hafnon (hafnium orthosilicate), biaxial ε$_∥$ = -0.5%, (001) plane | DFT-HSE06 | lattice constant a: 6.527 Å | lattice constant c: 5.965 Å | density: 7.072 g/cm³ | mean distance to the nearest neighbour: 1.699 Å | shortest distance from Hf to its first shell of neighbours: 2.097 Å | longest distance from Hf to its first shell of neighbours: 2.254 Å; vs experimental value: unstrained HfSiO4 (hafnon, I41/amd): a = 6.57, c = 5.96 Å, density = 6.97 g/cm³ (calculated from X-ray cell, synthetic)
WTeO$_6$ (P6/mmm, hexagonal), biaxial ε$_∥$ = -1.2%, (11$\bar{2}$0) plane | DFT-r2SCAN | lattice constant a: 7.258 Å | lattice constant c: 7.475 Å | density: 5.905 g/cm³ | mean distance to the nearest neighbour: 1.881 Å | shortest distance from O to its first shell of neighbours: 1.859 Å | longest distance from O to its first shell of neighbours: 1.922 Å
Tl$_2$GeSe$_3$ (P$\bar{1}$, triclinic), biaxial ε$_∥$ = -1.5%, (001) plane | DFT-r2SCAN | lattice constant a: 6.889 Å | lattice constant b: 6.962 Å | lattice constant c: 8.914 Å | density: 6.664 g/cm³ | mean distance to the nearest neighbour: 2.610 Å | shortest distance from Ge to its first shell of neighbours: 2.316 Å; vs experimental value: Tl2GeSe3 (P-1): a = 6.925, b = 6.934, c = 8.771 Å (X-ray diffraction, on the paper's own axes); unstrained Tl2GeSe3 (triclinic, P-1): density = 6.81 g/cm³ (X-ray density)
MgHg$_2$Zn$_3$Te$_6$ (Cm, monoclinic) | DFT-PBEsol | lattice constant a: 23.12 Å | lattice constant b: 4.422 Å | lattice constant c: 7.275 Å | density: 6.195 g/cm³ | mean distance to the nearest neighbour: 2.687 Å | β of the conventional cell: 90.18 °
cesium lead tribromide (P4/mbm, tetragonal) | DFT-HSE06 | lattice constant a: 8.272 Å | lattice constant c: 6.034 Å | density: 4.663 g/cm³ | mean distance to the nearest neighbour: 3.158 Å | shortest distance from Pb to its first shell of neighbours: 3.008 Å | longest distance from Pb to its first shell of neighbours: 3.017 Å; vs experimental value: CsPbBr3 (orthorhombic, Pnma): density = 4.87 g/cm³ (300 K)
Sn$_2$GeSe$_6$ (R$\bar{3}$, rhombohedral) | r2SCAN+rVV10 | lattice constant a: 6.507 Å | lattice constant c: 18.58 Å | density: 5.731 g/cm³ | mean distance to the nearest neighbour: 2.609 Å
Sr2Ta2O7 (Cmc21), +0.75% uniaxial strain along [010] | DFT-r2SCAN | lattice constant a: 3.960 Å | lattice constant b: 27.56 Å | lattice constant c: 5.704 Å | density: 6.925 g/cm³ | mean distance to the nearest neighbour: 2.047 Å | shortest distance from O to its first shell of neighbours: 1.868 Å; vs experimental value: Sr2Ta2O7 (Cmc21): a = 3.94, b = 27.15, c = 5.692 Å (diffraction, on the paper's own axes)
Sc4MgZnGa2 (P4/mmm) | DFT-r2SCAN | lattice constant a: 4.762 Å | lattice constant c: 6.841 Å | density: 4.377 g/cm³ | mean distance to the nearest neighbour: 2.910 Å
Y3GaSe2 (Immm), at 3 GPa | DFT-r2SCAN | lattice constant a: 3.958 Å | lattice constant b: 5.748 Å | lattice constant c: 12.51 Å | density: 5.769 g/cm³ | mean distance to the nearest neighbour: 2.864 Å | shortest distance from Se to its first shell of neighbours: 2.874 Å
VWZn (P3m1, trigonal), biaxial ε$_∥$ = +2%, (11$\bar{2}$0) plane | DFT-r2SCAN | lattice constant a: 4.452 Å | lattice constant c: 2.619 Å | density: 11.29 g/cm³ | mean distance to the nearest neighbour: 2.619 Å | shortest distance from Zn to its first shell of neighbours: 2.619 Å | longest distance from Zn to its first shell of neighbours: 3.146 Å
Fe$_3$Sn$_4$ (C2/m, monoclinic), under 3 GPa pressure | DFT-PBEsol | lattice constant a: 12.10 Å | lattice constant b: 4.082 Å | lattice constant c: 5.207 Å | density: 8.747 g/cm³ | mean distance to the nearest neighbour: 2.551 Å | shortest distance from Fe to its first shell of neighbours: 2.536 Å
ZnBe2BaB2O6F2 (P-3) | DFT-HSE06 | lattice constant a: 4.597 Å | lattice constant c: 7.783 Å | density: 4.388 g/cm³ | mean distance to the nearest neighbour: 1.595 Å | shortest distance from Ba to its first shell of neighbours: 2.707 Å | longest distance from Ba to its first shell of neighbours: 3.055 Å; vs experimental value: a = 4.6, c = 7.704 Å (293 K, X-ray diffraction)